Simulation summary

GFN1-xTB (tight binding) run on hcp copper (remark: without LO-TO splitting) finished: highest Γ-point phonon frequency = 145 cm⁻¹
r²SCAN+rVV10 run on PbZnSe2 [P3m1] finished: formation energy from the elements = -0.56 eV atom⁻¹
PET-OMat-S (machine-learned potential) run on W2SiN [P4/mmm] finished: V/N = 13.2 Å³ per atom
PBEsol run on Sr2ZrTiO6 [P4mm] (remark: doubtful) finished: hole conductivity effective mass (directional harmonic mean) = 1.321 mₑ
PBE run on Co2AlSi2 [P-3m1] finished: density of states within about 0.2 eV of the Fermi energy = 0.290 states/eV per atom
PBE run on GeSi5 [Pmma], pressurized to 1.5 GPa finished: cell length a = 11.65 Å, lattice parameter b = 3.882 Å, length of lattice vector c = 5.481 Å, density = 2.854 g/cm³, mean nearest-neighbor separation = 2.364 Å, shortest Ge–neighbor distance in the first coordination shell = 2.402 Å
SevenNet-l3i5 (machine-learned potential) run on TaAs [P63mc] finished: Debye temperature ΘD from the average sound velocity = 221.5 K
r2SCAN run on Cr3Pt [P63/mmc] finished: V/N = 12.5 Å³ per atom; vs measured: Cr3Pt (Pm-3n): volume = 13.08 Å³/atom (diffraction)
PBE run on MnFeCo [I4mm] (remark: doubtful) finished: density of states within about 0.2 eV of the Fermi energy = 1.503 states/eV per atom, average electron speed at the Fermi level = 2.516 10⁵ m/s, spin polarisation in the vicinity of the Fermi level = -28.11 %, maximum site-projected spin moment = 1.872 μ_B
LDA run on Cu3AgBr4 [P-43m] finished: me* = 0.15 mₑ
PBE run on In3Al2As4Bi [R3m] finished: density of states within about 0.2 eV of the Fermi energy = 0.095 states/eV per atom
r²SCAN+D3(BJ) run on Na2Ag2SeTe [P4mm] finished: C33 = 64.77 GPa, C44 = 14.78 GPa, Poisson's ratio νH in the Hill approximation = 0.313, longitudinal wave speed cL in a polycrystal = 3.328 km s⁻¹, speed of sound (shear waves, polycrystal) = 1.738 km s⁻¹, Debye temperature ΘD from the average sound velocity = 203.7 K
HSE06@PBE run on zinc-blende CdS [F-43m] finished: calculated Eg^dir = 1.909 eV; vs measured: band gap = 2.42 eV (sphalerite, 298 K)
PBEsol run on In6WO12 [R-3], biaxial ε∥ = +4.5%, (0001) plane finished: strain perpendicular to the (0001) plane = -3.550 %
PET-OMat-S (machine-learned potential) run on ordered LiCl0.8Br0.2 [I4/mmm] finished: V/N = 17.9 Å³ per atom
SCAN run on HfNbW2Si4 [Pmm2] (remark: doubtful: it includes the strain energy of another functional's geometry) finished: formation energy from the elements = -0.13 eV atom⁻¹